Computed values

At the PET-OMat-S (machine-learned potential) level, S in Pm-3m shows a volume of 17.2 Å³ per atom. Experiment gives S (Fddd) a volume of 25.76 Å³/atom (298 K, diffraction). According to PET-MAD-S 1.6 (machine-learned potential), strontium hafnate in #74 (ε_biax = -1.5% in the (001) plane) has a volume of 13.4 Å³ per atom. According to r²SCAN, Sn2SiGe3 in #8 has a volume of 26.1 Å³ per atom. At the MACE-MPA-0+D3(BJ) (machine-learned potential) level, In3GaAlN5 in #160 shows a volume of 13.7 Å³ per atom. According to r²SCAN, Ti4ZnSiC2 in #187 has a volume of 13.3 Å³ per atom. According to MEAM (force field), hcp iridium in #194 (under an applied pressure of 10 GPa) has a volume of 13.8 Å³ per atom. As measured, Ir (Fm-3m) at ambient pressure has a volume of 14.15 Å³/atom (diffraction). At the GGA-PBEsol level, NbW3 in #10 shows a volume of 16.1 Å³ per atom. At the PET-OMat-S (machine-learned potential) level, Ge2Bi2Te5 in Cm (+0.8% biaxial strain in the (001) plane) shows a volume of 34.6 Å³ per atom.